With GGA-PBEsol, we obtain for GeSi13 [C2] a computed widest gap in the density of states around EF of 0.450 eV and a computed HOMO-LUMO gap of 0.450 eV.
Calculations on Ra2IrNiO6 [Fm-3m] with r²SCAN+rVV10 yield a computed widest gap in the density of states around EF of 0.430 eV and a computed HOMO-LUMO gap of 0.430 eV.
Calculations on ordered Ta0.5Nb1.5O5 [P1] with r²SCAN yield a computed widest gap in the density of states around EF of 2.709 eV and a computed HOMO-LUMO gap of 2.709 eV.
Calculations on the point defect C(N) (site 4 of 5) in ordered Sc0.2Al0.8N [Cm] (substitution level 1/15) with DD-r²SCANH (remark: doubtful) yield a computed widest gap in the density of states around EF of 3.032 eV. In the lab, Sc0.2Al0.8N (alloy, P63mc) shows a band gap of 5.0 eV (film, absorption edge from spectroscopic ellipsometry).
Calculations on the point defect Cl(S) (next to 2 Cd and 2 Mg) in Mg3Cd3S2Te4 [P1] (substitution level 1/6) with rVV10 yield a computed widest gap in the density of states around EF of 0.792 eV and a computed HOMO-LUMO gap of 0.000 eV.
With DD-r²SCANH, we obtain for the point defect V(O)^0 (site 2 of 2) in HCrO2 [Cc] (calculated in a cell of 32 atoms) a computed widest gap in the density of states around EF of 2.143 eV, a computed HOMO-LUMO gap of 2.143 eV, a net magnetic moment of the simulation cell (spin only) of 0.000 μ_B and a largest atomic spin magnetic moment of 3.339 μ_B. Experimentally, HCrO2 (phase not stated) has an optical gap of 3.0 eV (n-type inner layer of passive film on Cr, pH 8.5 buffer, photocurrent spectroscopy).
With r²SCANh, we obtain for In3Al2NP4 [Cm] a computed widest gap in the density of states around EF of 1.363 eV and a computed HOMO-LUMO gap of 1.363 eV.
With DD-RSH-CAM, we obtain for the point defect Se(O) in La2OS2 [Ibam] (substitution level 1/6) a computed widest gap in the density of states around EF of 2.024 eV and a computed HOMO-LUMO gap of 2.024 eV.
With HSE06, we obtain for the point defect Cd(Ga) in Ga2SnTe [I-42d] (dopant: Cd, 6.25%) a computed widest gap in the density of states around EF of 0.264 eV and a computed HOMO-LUMO gap of 0.000 eV.
Calculations on SrTiO3 [Imma] with OFR2 yield a computed widest gap in the density of states around EF of 1.998 eV and a computed HOMO-LUMO gap of 1.998 eV. When SrTiO3 (Pm-3m) is measured, the band gap is 3.24 eV (powder, diffuse reflectance).
With GW (G₀W₀@r²SCAN), we obtain for the point defect Si(C) in β-CdC2O4 (dopant: Si, 8.33%) (remark: doubtful: differences from other cells or methods may come from unequal k-meshes, smearings or other settings) a computed widest gap in the density of states around EF of 5.421 eV and a computed HOMO-LUMO gap of 5.421 eV.
With HSE06, we obtain for the point defect Pt(Bi) (site 2 of 2) in β-BiTaO4 (substitution level 1/4) a computed widest gap in the density of states around EF of 2.301 eV, a computed HOMO-LUMO gap of 1.558 eV, a net magnetic moment of the simulation cell (spin only) of 1 μ_B and a largest atomic spin magnetic moment of 0.480 μ_B. Experiment gives undoped BiTaO4 (P-1) a band gap of 3.06 eV (powder, UV-vis diffuse reflectance).